{"formula": "InGa3Al2N6", "sg": "Pm", "case": "+2% uniaxial strain along [010]", "xc": "r2SCAN meta-GGA", "average volume per atom [Å³ per atom]": 11.8}
{"formula": "CsSn2Cl5", "sg": "I4/mcm, No. 140", "case": "+2% isotropic strain within the (001) plane", "xc": "PET-OMat-S (machine-learned potential)", "average volume per atom [Å³ per atom]": 33.9, "expt.": "unstrained CsSn2Cl5 (I4/mcm): volume = 30.91 Å³/atom (diffraction)"}
{"formula": "AsTe", "sg": "Fm-3m, No. 225", "case": "+0.5% isotropic strain within the (111) plane", "xc": "GGA-PBEsol", "average volume per atom [Å³ per atom]": 24.9}
{"formula": "CdZnW2O8", "sg": "P2, No. 3", "case": "+1.5% strain applied along the [010] axis", "xc": "DFT-LDA", "average volume per atom [Å³ per atom]": 11.5}
{"formula": "TiWO5", "sg": "Amm2", "case": "+3% uniaxial strain along [001]", "xc": "GGA-PBE", "average volume per atom [Å³ per atom]": 13.4}
{"formula": "TiCo2Al", "sg": "P4/mmm, No. 123", "case": "+2% isotropic strain within the (110) plane", "xc": "EAM (force field)", "average volume per atom [Å³ per atom]": 13.8}
{"formula": "Pb2ZrTiO6", "sg": "I4mm", "xc": "LAK", "average volume per atom [Å³ per atom]": 14.1}
{"formula": "V2CuGe4", "sg": "Cmcm, No. 63", "xc": "GGA-PBE", "average volume per atom [Å³ per atom]": 14.8}
{"formula": "PtNiAl2", "sg": "P4/mmm, No. 123", "xc": "GGA-PBEsol", "average volume per atom [Å³ per atom]": 13.0}
{"formula": "InBP2", "sg": "P3m1, No. 156", "xc": "GGA-PBEsol", "average volume per atom [Å³ per atom]": 17.7}
{"formula": "SrCu2Ge2", "sg": "I4/mmm, No. 139", "xc": "DFT-LDA", "average volume per atom [Å³ per atom]": 17.5}
{"formula": "WSe3", "sg": "P4/mbm", "xc": "GGA-PBEsol", "average volume per atom [Å³ per atom]": 35.3}
{"formula": "KSrCO3F", "sg": "P-6m2", "xc": "PET-MAD-S 1.6+D3(BJ) (machine-learned potential)", "average volume per atom [Å³ per atom]": 15.8, "expt.": "volume = 16.07 Å³/atom (293 K, diffraction)"}
{"formula": "MgLaAlO4", "sg": "I4mm, No. 107", "xc": "r2SCAN meta-GGA", "average volume per atom [Å³ per atom]": 12.0}
{"formula": "InAl3N4", "sg": "P3m1, No. 156", "case": "P = 2 GPa", "xc": "PET-OMat-S (machine-learned potential)", "average volume per atom [Å³ per atom]": 11.8}
{"formula": "BiTiO3", "sg": "Pm-3m", "case": "at 2 GPa", "xc": "SevenNet-l3i5 (machine-learned potential)", "average volume per atom [Å³ per atom]": 12.2}
{"formula": "Mn2GeMoO7", "sg": "Cm, No. 8", "case": "-3% isotropic strain within the (001) plane", "xc": "PET-OMat-S (machine-learned potential)", "average volume per atom [Å³ per atom]": 13.4}
{"formula": "WMoS2Se2", "sg": "P-6m2, No. 187", "case": "+1.2% isotropic strain within the (0001) plane", "xc": "optB86b-vdW", "average volume per atom [Å³ per atom]": 19.5}
{"formula": "SnHfO3", "sg": "R-3, No. 148", "xc": "DFT-LDA", "average volume per atom [Å³ per atom]": 15.8}
{"formula": "CoMgAl4O8", "sg": "F-43m, No. 216", "xc": "PET-OMat-S (machine-learned potential)", "average volume per atom [Å³ per atom]": 9.8}
{"formula": "Hf3ZrO8", "sg": "P4/mmm, No. 123", "xc": "GGA-PBE", "average volume per atom [Å³ per atom]": 11.0}
{"formula": "SnCdSeTe", "sg": "Pmm2", "xc": "GGA-PBE", "average volume per atom [Å³ per atom]": 37.4}
{"formula": "GeBiSb3Te7", "sg": "P3m1, No. 156", "case": "+1.5% isotropic strain within the (0001) plane", "xc": "rev-vdW-DF2", "average volume per atom [Å³ per atom]": 32.5}
{"formula": "Bi2AlGaO6", "sg": "R-3, No. 148", "case": "P = 15 GPa", "xc": "GGA-PBE", "average volume per atom [Å³ per atom]": 10.7}
{"formula": "D023 ZrAl3", "xc": "PET-MAD-S 1.6 (machine-learned potential)", "average volume per atom [Å³ per atom]": 17.3, "expt.": "volume = 17.28 Å³/atom (diffraction)"}
{"formula": "Ca3BaO", "sg": "Pm-3m", "xc": "r2SCAN meta-GGA", "average volume per atom [Å³ per atom]": 30.7}
{"formula": "Cd2Hg2Cl3I5", "sg": "Pmm2, No. 25", "xc": "PET-OMAD-S+D3(BJ) (machine-learned potential)", "remark": "doubtful: it relaxed to a cell whose proportions differ from the given one's by over 8%", "average volume per atom [Å³ per atom]": 32.1}
{"formula": "α-quartz SiO2", "sg": "P3121, No. 152", "case": "+2.25% isotropic strain within the (0001) plane", "xc": "GGA-PBEsol", "average volume per atom [Å³ per atom]": 13.4, "expt.": "unstrained SiO2 (P3221): volume = 12.56 Å³/atom (diffraction)"}
{"formula": "In2PAs", "sg": "P3m1, No. 156", "case": "+2% isotropic strain within the (0001) plane", "xc": "r2SCAN meta-GGA", "average volume per atom [Å³ per atom]": 27.9}
{"formula": "Sn2SiC", "sg": "Cm, No. 8", "xc": "GGA-PBEsol", "average volume per atom [Å³ per atom]": 19.3}
{"formula": "SnGeSi4", "sg": "Cm", "case": "+1.6% uniaxial strain along [100]", "xc": "r2SCAN meta-GGA", "average volume per atom [Å³ per atom]": 24.7}
{"formula": "CdZnSe2", "sg": "R3m", "xc": "GGA-PBE", "average volume per atom [Å³ per atom]": 26.5}